Calculations on rhombohedral lithium aluminum ditelluride (LiAlTe₂) in No. 160 with PBE yield a hole effective mass (harmonic mean over directions) of 0.499 mₑ. With PBEsol, we obtain for rhombohedral Ta₂WCo₉ in No. 160 (uniaxial [112̄0] strain of -0.75%) an avg. transverse strain ε_T of 0.203 %. Calculations on monoclinic Pb₄S₂SeTe in No. 6 (+0.75% isotropic strain within the (100) plane) with rev-vdW-DF2 yield a hole effective mass (harmonic mean over directions) of 0.226 mₑ, an E_strain of 0.593 meV per atom and an average in-plane stress (tensile positive) of 0.413 GPa. With vdW-DF2, we obtain for hexagonal boron monophosphide (BP) in No. 194 a volume per atom of 17.8 Å3/atom. As measured, BP (F-43m) has a volume of 11.77 Å³/atom (diffraction). With PBEsol, we obtain for rhombohedral ZnAuAlO₄ in No. 160 a lattice constant a of 3.320 angstrom, a unit cell dimension c of 24.94 angstrom, a ρ of 7.392 g/cm3 and a ⟨d_NN⟩ of 1.955 angstrom. Calculations on trigonal ZrWMo₄N₆ in No. 156 with CHGNet 0.3.0 (machine-learned potential) yield a volume per atom of 10.6 Å3/atom. Calculations on TiBiMn2O6 in R3 with PBE yield a ρ of 6.388 g/cm3, a ⟨d_NN⟩ of 1.998 angstrom, a lattice constant a of 5.297 angstrom, a unit cell dimension c of 14.85 angstrom and a Mn-site bond length averaged over the 6 nearest neighbours of 2.126 angstrom. Calculations on orthorhombic SnZn₃S₄ in No. 65 with SevenNet-l3i5 (machine-learned potential) yield a minimum optical phonon frequency ω_min at the Γ point (imaginary modes negative) of -95.95 cm^-1.